DFT results

Formula; Space group; Case; expt.; Theory; Remark; Result
FrNa₂LiCu₂P₂; C2/m, monoclinic; at 1 GPa; -; PBEsol; -; atomic volume 22 Å³/atom
Ga5P3As2; C2; +3.38% shear strain between [010] and [001]; GaP0.6As0.4 (alloy, F-43m): smallest direct gap = 2.16 eV (polycrystal, 1e+17 carriers per cm³, 300 K, electroreflectance); PBEsol; -; calculated Eg^dir 1.086 eV
CsNa₂P; Fm3̄m, cubic; -; -; r²SCAN; -; atomic volume 27 Å³/atom
Cr₂CN; Ama2, orthorhombic; -; -; PBEsol+DMFT; -; calculated band gap 0.0 eV
CuFeS₂; I4̄, tetragonal; +1.5% uniaxial strain along [001]; -; optB88-vdW; -; magnetic moment 0.0 μB per atom
keatite (SiO₂); -; -3% uniaxial strain along [110]; "unstrained SiO2 (amorphous, fused quartz): density = 2200 kg/m³ (298 K); unstrained SiO2 (keatite, tetragonal, P41212): a = 7.456, c = 8.604 Å"; PBEsol; -; "lattice parameter a 7.460 Å; unit-cell edge length c 9.313 Å; calculated density 2.312 g/cm³; average nearest-neighbor distance 1.614 Å; shortest O nearest-neighbour distance 1.607 Å; longest O bond length in the first coordination shell 1.626 Å"
CoPd₂Ni₂; I4mm, tetragonal; -; -; PET-OMat-S (machine-learned potential); -; atomic volume 13 Å³/atom
Sn3GeS4; R3m; -; Ge0.25Sn0.75S (Pnma): band gap = 1.27 eV (nanostructure, diffuse reflectance); PBEsol; -; calculated band gap 0.0 eV
ScNbZr₆; P6̄m2, hexagonal; -; -; r²SCAN; -; E_form 0.1 eV/atom
V3B2; P4/mbm; -; -; M06-SX; -; density of states within about 0.2 eV of the Fermi energy 0.174 states/eV per atom
C₁₈H₁₀Cl₂; P1̄, triclinic; at 2 GPa; -; TASK; doubtful; electron band mass 4.60 m0
CoPtPdCu; P4mm, tetragonal; spins up-up-down; -; r²SCAN; -; magnetic moment 0.2 μB per atom
TiNb₂Si₂; P4/mbm, tetragonal; -; -; SCAN+rVV10; doubtful: it includes the strain energy of another functional's geometry; E_form -0.8 eV/atom
MnRu₃Co₂; Amm2, orthorhombic; -; -; SevenNet-l3i5 (machine-learned potential); -; E_form 0.1 eV/atom
TiSn3SSe7; P3m1; -; -; r2SCAN+D3(BJ); doubtful; unit-cell edge length c 24.57 Å
ordered Sn₀.₅Ge₀.₅Se₀.₅Te₀.₅; R3m, rhombohedral; +1% uniaxial strain along [0001]; -; LDA; -; "ΔE vs. the undeformed cell 0.332 meV per atom; uniaxial normal stress (compression negative) 0.392 GPa"
MnCo4Ni; P2/m; -; -; N12; -; magnetic moment 1.7 μB per atom
NbWMo₂Te₈; Pmm2, orthorhombic; -; -; r2SCAN+rVV10; -; atomic volume 26 Å³/atom
Zr₂FeIn₃; P6₃/mmc, hexagonal; -; -; MACE-MPA-0 (machine-learned potential); not the ground state; bulk modulus K 87 GPa
SrEu₄Mg; P4/mmm, tetragonal; -; -; HSE06; without LO-TO splitting; top zone-centre optical mode 163 cm⁻¹
CoFePdNi; P2/m, monoclinic; -; CoFePdNi (alloy, Fm-3m): saturation moment per atom = 1.453 μB (50 K, isothermal magnetization); PBEsol; -; magnetic moment 1.4 μB per atom
ZrSi₃CGe₃; P3m1, trigonal; -; -; r²SCAN; -; E_form -0.1 eV/atom
Bi₆O₈S; R3̄, rhombohedral; at 10 GPa; -; r2SCAN0; -; calculated Eg^dir 3.717 eV
Fe₇Ni₂; P3̄m1, trigonal; +3.6% biaxial strain in the (0001) plane, other dimensions held; -; HISS; -; calculated band gap 0.0 eV
vacancy-ordered double perovskite Cs₂PtI₆; -; +0.75% biaxial strain in the (111) plane; unstrained Cs2PtI6 (Fm-3m): band gap = 1.3 eV (powder, experimental gap); optB88-vdW; doubtful: the gap is so narrow that the bands may be crossed or inverted; calculated band gap 0.1 eV
Sr₆SSe₃Te₂; C2/m, monoclinic; -; -; HSE06; -; calculated Eg^dir 2.810 eV
kesterite Ag₂ZnSiS₄; -; -4.5% biaxial strain in the (001) plane; -; PBEsol; -; electron band mass 0.19 m0
VMnFeMg; P42/mmc; -; -; PET-OMat-S (machine-learned potential); -; atomic volume 13 Å³/atom
BaSr2Sc2O6; I4/mmm; -; -; HSE06; -; "calculated Eg^dir 3.382 eV; reciprocal of the direction-averaged inverse hole effective mass 1.282 m0"
URuGa₅; P4/mmm, tetragonal; -; -; MACE-MPA-0 (machine-learned potential); not the ground state; E_form -0.4 eV/atom
NbPtCu₄; F4̄3m, cubic; -; -; PET-MAD-S 1.6 (machine-learned potential); -; atomic volume 13 Å³/atom
CsGdO2; P63/mmc; +4.5% biaxial strain in the (0001) plane; -; PBEsol; -; atomic volume 20 Å³/atom